Q: What does AM05 give for K<sub>2</sub>TeBr<sub>4</sub> [I4/mmm, no. 139]?
A: The atomic volume is 38 A^3/atom.

Task: estimate the DFT (LDA) result for Ca2HgI4 [R-3m].
Answer: atomic volume 37 A^3/atom

Q: What does HISS give for MgCdGa<sub>7</sub> [Imm2, no. 44]?
A: The atomic volume is 19 A^3/atom.

Q: What does DFT-PBEsol give for La2NTe [P4/nmm]?
A: The atomic volume is 26 A^3/atom.

Task: estimate the DFT (r2SCAN) result for CsHfTe<sub>2</sub> [R3m, no. 160].
Answer: atomic volume 34 A^3/atom

Q: What does PET-OMAD-S (machine-learned potential) give for Ta<sub>2</sub>Mo<sub>3</sub> [P4/mmm, no. 123]?
A: The atomic volume is 16 A^3/atom.

Task: estimate the r²SCAN+D3(BJ) result for Cu3Al2InSe6 [C2].
Answer: atomic volume 22 A^3/atom

Q: What does PET-OMat-S (machine-learned potential) give for BaCaN4 [C2]?
A: The atomic volume is 16 A^3/atom.

Task: estimate the DFT (r2SCAN) result for Mg<sub>6</sub>ZrSc<sub>7</sub> [Amm2, no. 38].
Answer: atomic volume 24 A^3/atom

Task: estimate the GAM result for BaAl2O4 [C2].
Answer: atomic volume 15 A^3/atom
Experiment gives BaAl2O4 (P6322) a volume of 14.88 Å³/atom (diffraction).

Q: What does SevenNet-l3i5+D3(BJ) (machine-learned potential) give for PtS2Cl2 [C2/m] (remark: doubtful: it relaxed to a cell whose proportions differ from the given one's by over 8%)?
A: The atomic volume is 21 A^3/atom.

Q: What does DFT-PBEsol give for HfZr7Pt2Cu2 [Cm]?
A: The atomic volume is 19 A^3/atom.

Task: estimate the DFT-PBEsol result for Ag<sub>2</sub>In<sub>2</sub>S<sub>3</sub>O [Pm, no. 6].
Answer: atomic volume 20 A^3/atom

Task: estimate the DFT-PBEsol result for Na<sub>4</sub>SiCN<sub>4</sub> [C2/m, no. 12].
Answer: atomic volume 14 A^3/atom

Task: estimate the WC result for Sr<sub>4</sub>Al<sub>2</sub>Ge<sub>2</sub>BiAs [Pm, no. 6].
Answer: atomic volume 30 A^3/atom

Task: estimate the DFT (r2SCAN) result for MgLaIrSi<sub>2</sub> [I-4m2, no. 119].
Answer: atomic volume 19 A^3/atom

Q: What does MACE-MPA-0+D3(BJ) (machine-learned potential) give for Zr<sub>4</sub>O<sub>4</sub>Te<sub>3</sub>S [I4mm, no. 107] (remark: doubtful: it relaxed to a cell whose proportions differ from the given one's by over 8%)?
A: The atomic volume is 18 A^3/atom.

Task: estimate the PET-OMat-S (machine-learned potential) result for Zr<sub>6</sub>MnPb<sub>2</sub> [P-62m, no. 189].
Answer: atomic volume 22 A^3/atom

Q: What does DFT-PBEsol give for Nb<sub>2</sub>Pd<sub>4</sub>TlGa [Pmmm, no. 47]?
A: The atomic volume is 16 A^3/atom.

Q: What does DFT (r2SCAN) give for Lu<sub>5</sub>ScSe<sub>4</sub>S<sub>4</sub> [P1, no. 1]?
A: The atomic volume is 23 A^3/atom.

Task: estimate the DFT-PBEsol result for Ni<sub>2</sub>Cu<sub>2</sub>Al<sub>2</sub>In [Amm2, no. 38].
Answer: atomic volume 13 A^3/atom

Task: estimate the DFT (r2SCAN) result for L10 NbIr.
Answer: atomic volume 16 A^3/atom
In the lab, NbIr (P4/mmm) shows a volume of 15.65 Å³/atom (diffraction).

Q: What does N12 give for RhCuAl [Fmmm, no. 69] (remark: doubtful: it relaxed to a cell whose proportions differ from the given one's by over 8%)?
A: The atomic volume is 15 A^3/atom.

Task: estimate the rigid-ion Morse (force field) result for Sr<sub>2</sub>ZrO<sub>4</sub> [Pbam, no. 55].
Answer: atomic volume 15 A^3/atom

Task: estimate the hybrid DFT (HSE06) result for TiV2Nb2Cr2 [C2/m].
Answer: atomic volume 14 A^3/atom

Q: What does EAM (force field) give for Fe<sub>2</sub>Pt<sub>4</sub>Ni<sub>3</sub> [C2/m, no. 12]?
A: The atomic volume is 12 A^3/atom.

Q: What does DFT (r2SCAN) give for LaIr<sub>4</sub>B<sub>4</sub> [P4<sub>2</sub>/n, no. 86]?
A: The atomic volume is 13 A^3/atom.
Experimentally, it has a volume of 12.99 Å³/atom (diffraction).

Q: What does PET-OMAD-S (machine-learned potential) give for MoW<sub>3</sub>Pt<sub>8</sub> [C2/m, no. 12]?
A: The atomic volume is 15 A^3/atom.

Q: What does hybrid DFT (HSE06) give for CaCdV2O7 [C2]?
A: The atomic volume is 14 A^3/atom.

Task: estimate the DFT-PBEsol result for HfPd2Cu [Pmmn].
Answer: atomic volume 15 A^3/atom

Q: What does DFT-PBEsol give for CdHg2Se3 [Cc]?
A: The atomic volume is 29 A^3/atom.

Q: What does DFT (r2SCAN) give for Co<sub>4</sub>CuAl<sub>5</sub> [C2/m, no. 12]?
A: The atomic volume is 12 A^3/atom.